With r2SCAN+rVV10, we obtain for copper disulphide (CuS$_2$) [C2/m] a volume of 16 Å³/atom. Measurements on CuS2 (P21) find a volume of 15.46 Å³/atom (293 K, diffraction).

With r2SCAN, we obtain for TaRh$_6$Sb [P4/mmm] a volume of 15 Å³/atom.

Calculations on BiRuO$_5$ [P-1] with r2SCAN+rVV10 yield a volume of 13 Å³/atom.

Calculations on Nb$_5$N$_4$ [P31m] with r2SCAN yield a volume of 12 Å³/atom.

Calculations on Rh5B2 [C2/c] (no spin) with r2SCAN yield a volume of 12 Å³/atom.

With r2SCAN+rVV10, we obtain for Cr$_2$Mn [P-3m1] a volume of 14 Å³/atom.

Calculations on La$_3$MoO$_6$ [P2$_1$/m] with r2SCAN yield a volume of 17 Å³/atom.

Calculations on CaMn$_2$F$_6$ [I4/mmm] with r2SCAN+U yield a volume of 12 Å³/atom.

With r2SCAN+rVV10, we obtain for ZnGe$_2$P$_2$ [C2] a volume of 20 Å³/atom.

With r2SCAN+rVV10, we obtain for SiO(NO$_3$)$_2$ [P2$_1$] a volume of 12 Å³/atom.

Calculations on ordered Ge$_{0.75}$Si$_{0.25}$ [R-3m] with r2SCAN yield a volume of 22 Å³/atom.

Calculations on gray As [R-3m] with LDA yield a volume of 20 Å³/atom. In the lab, it shows a volume of 21.33 Å³/atom (78 K, diffraction).